According to PBE+D3, K$_4$HI$_3$ (P4/mmm) has a formation energy of -1.30 eV/atom.
At the PBEsol level, Pb$_2$HfTiO$_6$ (P4/mmm) shows a formation energy of -2.50 eV/atom.
At the LAK level, CsPt$_2$Se$_3$ (R-3m) shows a formation energy of -0.83 eV/atom.
At the PBE+U level, MgMnSi$_2$O$_6$ (C2/c) shows a formation energy of -3.00 eV/atom.
At the PBE level, ScIn$_2$AlO$_6$ (R3) shows a formation energy of -2.33 eV/atom.
At the SevenNet-l3i5 (machine-learned potential) level, Y$_4$O$_3$S$_3$ (P2/m) shows a formation energy of -2.59 eV/atom.
At the SevenNet-l3i5 (machine-learned potential) level, RbAlHf$_2$S$_5$O (Amm2) shows a formation energy of -1.55 eV/atom.
At the LDA level, AgLiO (P6$_3$/mmc) shows a formation energy of -0.91 eV/atom.
At the LDA level, theta-Ni2Si (P63/mmc) shows a formation energy of -0.55 eV/atom. As measured, Ni2Si (Pnma) has a formation enthalpy of -33.6 kcal/mol (298 K).
According to PET-OMat-S (machine-learned potential), ordered Ta$_{0.5}$Nb$_{0.5}$C (P-3m1) has a formation energy of -0.58 eV/atom.
At the PBE+D3(BJ) level, HfSSe (P3m1) (P3m1 order with 25% unlike pairs) shows a formation energy of -1.51 eV/atom.
At the r2SCAN level, RuV$_2$WO$_{10}$ (Pmn2$_1$) shows a formation energy of -1.95 eV/atom.
At the PBE level, BaPtSi (P2$_1$3) (remark: doubtful: it includes the strain energy of another functional's geometry) shows a formation energy of -0.94 eV/atom.
At the PBEsol level, Sr2RuGeO6 (I4/m) shows a formation energy of -2.10 eV/atom.
According to BLYP, TiN (P63/mmc) (remark: doubtful: it includes the strain energy of another functional's geometry) has a formation energy of -1.86 eV/atom. As measured, TiN (Fm-3m) has a formation enthalpy of -80 kcal/mol (298 K).
At the r2SCAN level, ScGaNb$_2$O$_8$ (C222) shows a formation energy of -2.95 eV/atom.
At the MACE-MPA-0+D3(BJ) (machine-learned potential) level, ZnAl$_2$SnO$_6$ (P-3m1) shows a formation energy of -2.33 eV/atom.
At the r2SCAN level, Li$_2$TiWO$_6$ (P4/mmm) shows a formation energy of -2.56 eV/atom.
At the PBE level, BaHfO2 (R3m) (remark: doubtful: it includes the strain energy of another functional's geometry) shows a formation energy of -2.32 eV/atom.
At the PBEsol level, rutile-type ruthenium dioxide shows a formation energy of -1.16 eV/atom. As measured, it has a formation enthalpy of -72 kcal/mol (298 K).
At the PBE+U level, CrGe$_9$O$_{20}$ (C2/m) shows a formation energy of -2.06 eV/atom.
According to PBEsol, GaAlPAs (R3m) has a formation energy of -0.41 eV/atom.
According to MACE-MPA-0 (machine-learned potential), 4H-zinc sulfide (started as P63mc (form 2)) has a formation energy of -0.81 eV/atom. In the lab, ZnS (phase not stated) shows a formation enthalpy of -201.7 kJ/mol (298 K).
At the PBE level, ordered Ge$_{0.5}$Si$_{0.5}$O$_2$ (C222$_1$) shows a formation energy of -2.21 eV/atom.
At the LDA level, Mg7HgSe6Te2 (Amm2) shows a formation energy of -1.01 eV/atom.
At the r2SCAN+D3(BJ) level, Bi$_2$SeTe$_2$ (Cm) shows a formation energy of -0.24 eV/atom. Experimentally, Bi2SeTe2 (R-3m) has a formation enthalpy of -102 kJ/mol (at 298 K, by electromotive force measurements).
According to PBEsol, RuPd$_2$Ir$_3$Si$_3$ (Amm2) has a formation energy of -0.48 eV/atom.
At the r2SCAN level, Mg$_2$ZrTiO$_6$ (I4mm) shows a formation energy of -3.00 eV/atom.
According to PBE+D3(BJ), ZrMoS4 (P-6m2) has a formation energy of -1.16 eV/atom.
According to r2SCAN+rVV10, PbCaSn$_2$O$_6$ (P4/mmm) has a formation energy of -2.01 eV/atom.
At the PBE+U level, SrGd$_2$Tl$_2$P$_4$ (Pnnm) shows a formation energy of -0.80 eV/atom.
At the MACE-MPA-0 (machine-learned potential) level, CuZn5O6 (P31m) shows a formation energy of -1.37 eV/atom.